DFT results

| Crystal | Space group | System | lab value | Method | Remark | Result |
|---|---|---|---|---|---|---|
| MgPbSSe | No. 10 | neutral S vacancy, 32-site supercell | - | vdW-DF-C09 | - | calculated widest DOS gap near the Fermi level E$_F$ 0.648 eV; calculated highest occupied to lowest unoccupied eigenvalue gap 0.648 eV |
| Sr4N2HBr | R-3m | S substituting for N, 1 in 8 | - | HSE06 | - | calculated widest DOS gap near the Fermi level E$_F$ 2.520 eV; calculated highest occupied to lowest unoccupied eigenvalue gap 0.000 eV |
| ordered In$_{0.8}$Ga$_{0.2}$P | No. 82 | Al substitutional on In, Al doping level: 6.25% | undoped In0.8Ga0.2P (alloy, F-43m): band gap = 1.54 eV (single crystal, 300 K, direct, absorption) | HSE06 | - | calculated widest DOS gap near the Fermi level E$_F$ 1.700 eV; calculated highest occupied to lowest unoccupied eigenvalue gap 1.700 eV |
| high-pressure delta-O$_5$V$_2$ | - | Cl substitutional on O (site 1 of 3), Cl doping level: 10% | undoped O5V2 (orthorhombic alpha-O5V2, Pmmn): optical gap = 2.47 eV (powder, UV-Vis absorption) | GGA-PBEsol | - | calculated widest DOS gap near the Fermi level E$_F$ 0.988 eV; calculated highest occupied to lowest unoccupied eigenvalue gap 0.052 eV |
| PbS | No. 194 | Sn substitutional on Pb, 1 out of 18 | undoped PbS (Fm-3m): band gap = 0.41 eV (powder, diffuse reflectance) | HSE12 | - | calculated widest DOS gap near the Fermi level E$_F$ 0.392 eV; calculated highest occupied to lowest unoccupied eigenvalue gap 0.392 eV |
| Cs$_2$Sb$_2$Sn | No. 15 | Bi substitutional on Sb, 1 out of 12 | - | LDA | - | calculated widest DOS gap near the Fermi level E$_F$ 0.496 eV; calculated highest occupied to lowest unoccupied eigenvalue gap 0.496 eV |
| ordered ZnSe$_{0.125}$Te$_{0.875}$ | No. 8 | - | - | DD-RSH-CAM | - | calculated widest DOS gap near the Fermi level E$_F$ 2.210 eV; calculated highest occupied to lowest unoccupied eigenvalue gap 2.210 eV |
| M-type GdO$_4$Ta | - | W substitutional on Gd, 1 out of 4 | - | r2SCANh | - | calculated widest DOS gap near the Fermi level E$_F$ 3.181 eV; calculated highest occupied to lowest unoccupied eigenvalue gap 1.704 eV; total spin moment per cell 24 μ_B; highest spin magnetic moment among all atomic sites 6.941 μ_B |
| CdO$_5$SiSn | No. 15 | - | - | r²SCAN | - | calculated widest DOS gap near the Fermi level E$_F$ 3.079 eV; calculated highest occupied to lowest unoccupied eigenvalue gap 3.079 eV |
| ordered NbAs$_{0.5}$P$_{0.5}$ | No. 7 | - | - | HSE06 | - | calculated widest DOS gap near the Fermi level E$_F$ 0.312 eV |
| HgP$_2$ | No. 194 | Ag substitutional on Hg, Ag doping level: 12.5% | - | HSE06 | - | calculated widest DOS gap near the Fermi level E$_F$ 0.237 eV; calculated highest occupied to lowest unoccupied eigenvalue gap 0.000 eV |
| Ag$_2$K$_2$Te$_4$Zr | No. 21 | - | - | r²SCAN | - | calculated widest DOS gap near the Fermi level E$_F$ 1.578 eV; calculated highest occupied to lowest unoccupied eigenvalue gap 1.578 eV |
| monoclinic Cu$_2$S$_3$Si | - | vanadium substitutional on Si, 1 out of 6 | undoped Cu2S3Si (Cc): band gap = 2.56 eV (powder) | r2SCAN+rVV10 | - | calculated widest DOS gap near the Fermi level E$_F$ 0.778 eV; calculated highest occupied to lowest unoccupied eigenvalue gap 0.135 eV |
| Cd$_{11}$MgS$_{18}$Se$_6$Zn$_{12}$ | No. 8 | - | - | r2SCAN+D3(BJ)-ATM | - | calculated widest DOS gap near the Fermi level E$_F$ 1.078 eV; calculated highest occupied to lowest unoccupied eigenvalue gap 1.078 eV |
| ordered PtS$_{1.5}$Se$_{0.5}$ | - | freestanding sheet | - | HSEsol | - | calculated widest DOS gap near the Fermi level E$_F$ 2.374 eV; calculated highest occupied to lowest unoccupied eigenvalue gap 2.374 eV |
| Al$_2$In$_5$Sb$_7$ | No. 1 | neutral Sb on the In site (site 2 of 3), 42-site supercell | - | HSE06 | doubtful | calculated widest DOS gap near the Fermi level E$_F$ 0.418 eV |
| Cl$_6$K$_2$ScTl | No. 146 | Sr substitutional on K (site 1 of 2), 1 out of 8 | - | DSH | - | calculated widest DOS gap near the Fermi level E$_F$ 5.318 eV; total spin moment per cell 1 μ_B; highest spin magnetic moment among all atomic sites 0.222 μ_B |
| Al$_6$Ge$_5$ | No. 167 | - | - | GGA-PBEsol | - | calculated widest DOS gap near the Fermi level E$_F$ 0.377 eV; calculated highest occupied to lowest unoccupied eigenvalue gap 0.377 eV |
| InAlAsSb | Pm | P substituting for Sb (next to 1 Al and 3 In), 1 in 6 | - | r²SCAN | - | calculated widest DOS gap near the Fermi level E$_F$ 0.794 eV; calculated highest occupied to lowest unoccupied eigenvalue gap 0.794 eV |
| ordered In$_{0.125}$Al$_{0.875}$As | No. 25 | Pb substitutional on In, 1 out of 4 | - | LDA | - | calculated widest DOS gap near the Fermi level E$_F$ 0.897 eV; calculated highest occupied to lowest unoccupied eigenvalue gap 0.000 eV |
| FeLiO$_4$Si | No. 7 | - | - | RS-DDH | - | calculated widest DOS gap near the Fermi level E$_F$ 5.409 eV; calculated highest occupied to lowest unoccupied eigenvalue gap 5.409 eV; highest spin magnetic moment among all atomic sites 4.025 μ_B |
| La$_2$MoO$_6$ | No. 14 | neutral La interstitial, 36-site supercell | undoped La2MoO6 (I-42m): band gap = 3.65 eV (powder, absorption edge from reflection spectrum) | HSEsol | - | calculated widest DOS gap near the Fermi level E$_F$ 2.054 eV; calculated highest occupied to lowest unoccupied eigenvalue gap 1.689 eV; total spin moment per cell 1 μ_B; highest spin magnetic moment among all atomic sites 0.542 μ_B |
| WMo3Se6Te2 | Cm | neutral Se vacancy (site 6 of 6), 24-atom cell | - | HSE06 | - | calculated widest DOS gap near the Fermi level E$_F$ 0.700 eV; calculated highest occupied to lowest unoccupied eigenvalue gap 0.700 eV |
| CdCl$_3$Tl | No. 74 | Hg substitutional on Tl, 1 out of 6 | - | HLE17 | - | calculated widest DOS gap near the Fermi level E$_F$ 1.325 eV; calculated highest occupied to lowest unoccupied eigenvalue gap 0.744 eV |